Ge2SSe (space group Pmc21); vdW-DF-cx; calculated energy band gap 0.92 eV; vs lab value: Ge2SSe (alloy, Pnma): band gap 1.28 eV (optical absorption)
PdAu (space group R-3m), Ni_Pd center, biaxial ε_∥ = +1% in (0001) ({111} in cubic indices), 1/16 substitution; PET-OMat-S (machine-learned potential); substitution energy 0.47 eV